Calculated properties

Formula  Space group  Case  Theory  Remark  Result  experiment
Al3 As2 In1 P2  P3m1, #156  -  r2SCAN meta-GGA  -  computed bandgap 1.88 eV  -
NbOBrI2  C2/m  -0.5% biaxial strain in the (010) plane  MACE-MPA-0+D3(BJ) (machine-learned potential)  -  average volume per atom 29.3 Å3/atom  -
C3 W4  R-3m, #166  -  HSE06 hybrid DFT  -  DOS within ~0.2 eV of EF 0.373 states/eV per atom; polycrystalline shear modulus in the Voigt-Reuss-Hill approximation 146.8 GPa; E_Hill 384.4 GPa; elastic stiffness c11 517.6 GPa; elastic stiffness c12 139.8 GPa; elastic stiffness c13 305.8 GPa  -
Zn2CdMg4STe6  Cm  -  r2SCAN meta-GGA  -  mean distance d_avg of the 4 nearest atoms from the Mg site 2.744 Å  -
Cu1 P1 Pt5  P4/mmm, #123  +1.5% biaxial strain in the (001) plane  LAK  -  DOS within ~0.2 eV of EF 0.752 states/eV per atom  -
C2 Mo1 Nb1  P-6m2, #187  at 5 GPa  DFT (PBEsol)  -  computed bandgap 0.00 eV  -
C27H20OSe2  P-1, #2  -  r2SCAN+D3(BJ)  doubtful: the cell isn't fully relaxed  average volume per atom 10.4 Å3/atom  volume 11.08 Å³/atom (298 K, diffraction)
As3 Fe2 Ti2 Zr2  Amm2, #38  -  DFT (PBEsol)  -  DOS within ~0.4 eV of EF 0.882 states/eV per atom  -
C4 N1 Ta5  R-3m, #166  -  PET-OMat-S (machine-learned potential)  -  ΔHf -0.70 eV/atom  -
Y2Si2O7  Fd-3m  +1% uniaxial strain along [110], other dimensions held  mTASK  doubtful  mh* (harmonic average over directions) 1.589 mₑ  -
Mg2Y3Al  P-3m1  -  PET-OMat-S (machine-learned potential)  without LO-TO splitting  maximum zone-center phonon frequency (no LO-TO splitting) 234 cm^-1  -
TiNb3C2P2  P3m1  -  AM05  -  average volume per atom 13.1 Å3/atom  -
C2 Ca1 Fe2  I4/mmm, #139  at 2 GPa  MS0  -  average volume per atom 11.6 Å3/atom  -
Sr4AuZn3  Pmm2  -  r2SCAN+D4+SOC  doubtful: it includes the strain energy of another functional's geometry  ΔHf -0.33 eV/atom  -
Bi2 Cs3 Rb3  P3m1, #156  +1.6% biaxial strain in the (0001) plane  HSE06 hybrid DFT  -  computed minimum direct band gap 0.411 eV; strain energy 1.991 meV atom⁻¹; average of the two in-plane principal stresses (tension taken as positive) 0.348 GPa  -
Ba2ZnBi2  Ibam  +2.4% uniaxial strain along [010]  r2SCAN meta-GGA  -  computed minimum direct band gap 0.611 eV  -